Computed values

MACE-MPA-0 (machine-learned potential) gives KMgRhH6 in F-43m a formation enthalpy of -0.26 eV per atom. rVV10 predicts that AlInSe₃ in C2/m, No. 12 (under an applied pressure of 1.5 GPa) has a volume of 26.2 Å³/atom. HSE06 gives V₂TiC₂ in Immm, No. 71 a formation enthalpy of -0.81 eV per atom. AM05 gives Sn₂Ca in Fd3̄m, No. 227 a volume of 28.5 Å³/atom. PET-OMat-S (machine-learned potential) predicts that AlCuSr₂ in R3m, No. 160 has an elastic stiffness constant C44 of 8.65 GPa, a Hill-averaged Poisson ratio of 0.323, a longitudinal sound velocity vl (polycrystalline) of 3.462 km s⁻¹, a polycrystalline transverse sound velocity of 1.769 km s⁻¹ and a Debye temperature (elastic) of 182.9 K. MACE-MPA-0 (machine-learned potential) gives AlSc₅YN₇ in R3m, No. 160 a formation enthalpy of -1.76 eV per atom. r2SCAN+D3(BJ)-ATM gives TaNb3Mo4 in Pmm2 a density of electronic states g(E) within roughly 0.2 eV on either side of the Fermi level of 0.948 states/eV per atom. PBEsol gives LaIr2Zn2B in P4/mmm an electrical resistivity at 300 K of 24.4 uOhm cm. HSE06 gives Sr₄GeSn in R3̄m, No. 166 (remark: doubtful: it includes the strain energy of another functional's geometry) a formation enthalpy of -0.61 eV per atom. PBE0 predicts that Al₄Se₅S in P1, No. 1 has a G_Hill of 22.94 GPa, a VRH Young's modulus of 55.49 GPa, a Γ-point frequency of the computational cell's topmost phonon branch of 432.7 cm-1, an energy of mixing ΔE_mix (reference states: Al₂Se₃ and Al₂S₃, both in space group Cc) of 5.786 meV/atom, a Hill-averaged Poisson ratio of 0.210 and a longitudinal sound velocity vl (polycrystalline) of 4.167 km s⁻¹. In the lab, unstrained AgCNS (C2/c) shows a highest zone-centre phonon of 2150 cm⁻¹ (powder, Raman). PBEsol gives orthorhombic AgCNS (-1% equibiaxial strain in (001)) (remark: without LO-TO splitting) a highest-frequency Γ mode without LO–TO splitting of 2143 cm-1. SOGGA predicts that Sc₂SeS in R3̄m, No. 166 has a volume of 18.2 Å³/atom. MACE-MPA-0 (machine-learned potential) gives GaBaLiSb₂ in I4̄m2, No. 119 an elastic stiffness constant C44 of 13.06 GPa, a Hill-averaged Poisson ratio of 0.311, a longitudinal sound velocity vl (polycrystalline) of 2.983 km s⁻¹, a polycrystalline transverse sound velocity of 1.561 km s⁻¹ and a Debye temperature (elastic) of 170.0 K. PBEsol predicts that Zn₅MgS₅Se in P3m1, No. 156 has a calculated smallest valence-to-conduction band gap at the same k-point of 1.598 eV. GFN1-xTB (tight binding) gives Ga₆PAs₄Sb in P3m1, No. 156 (remark: without LO-TO splitting) a highest-frequency Γ mode without LO–TO splitting of 302 cm-1. Experimentally, ZnBaO2 (P3121) has a volume of 16.84 Å³/atom (diffraction). HSE06 predicts that ZnBaO₂ in P3₁21, No. 152 has a volume of 16.8 Å³/atom. HSE06 gives SnZnCo₂ in Fm3̄m, No. 225 a density of electronic states g(E) within roughly 0.2 eV on either side of the Fermi level of 0.508 states/eV per atom, a spin polarization P close to the Fermi level of -70.87 % and a maximum local spin moment of 1.792 Bohr magnetons. r2SCAN+D3(BJ)-ATM+SOC predicts that Al₂GaScInN₅ in Cm, No. 8 (remark: doubtful: it includes the strain energy of another functional's geometry) has an energy of mixing ΔE_mix (reference states: InGa₂Al₂N₅ and InSc₂Al₂N₅, both in space group Imm2) of 12.82 meV/atom. r2SCAN gives Pd₂RbCs₃Te₄ in C2, No. 5 (under an applied pressure of 1 GPa) a d_max from Pd to its first coordination shell of 2.671 angstrom and a relative change in volume ΔV/V0 of -4.059 %. N12 predicts that Sc2GaAl3N6 in P3m1 has an electron effective mass m* of 0.49 m_e. LDA gives W₄Si₃Ge in C2/m, No. 12 a calculated band gap of 0.00 eV. PBEsol gives CaSb₂S₃O in Cm, No. 8 (keeping the CaIn₂S₃O lattice) (remark: without LO-TO splitting) a highest-frequency Γ mode without LO–TO splitting of 419 cm-1. r2SCAN gives Li₆PO₅I in F4̄3m, No. 216 (remark: without LO-TO splitting) a highest-frequency Γ mode without LO–TO splitting of 1018 cm-1. Experimentally, unstrained VB2 (P6/mmm) has a band gap of 0 eV (a metal, no gap). LDA predicts that AlB2-type VB₂ in P6/mmm, No. 191 (strained +1.5% in shear between [0001] and [11̄00]) has a calculated band gap of 0.00 eV.